First-principles data

compound; space group; system; functional; result; measured
Y2O2Te; I4/mmm; under biaxial strain of +1% in the (110) plane; DFT-PBEsol; total (electronic + ionic) dielectric constant 24.2; -
ZnS; P6_3mc; -; DFT-HSE06; atomic volume 19.9 Å^3/atom; volume 19.78 Å³/atom (16-layer polytype, diffraction)
Ag2NiGeSe4; I-4; spin-paired calculation; DFT-PBEsol; "near-Fermi-level density of states (DOS, window half-width ≈ 0.4 eV) 0.624 states/eV per atom; total energy minus that of the run with ferromagnetic starting moments 4.25 meV per Ni atom"; -
C22H18Cl2N2Pd; P-1; under an applied pressure of 6 GPa; r2SCAN+D3(BJ); atomic volume 8.1 Å^3/atom; C22H18Cl2N2Pd (P-1) at ambient pressure: volume 10.53 Å³/atom (200 K, diffraction)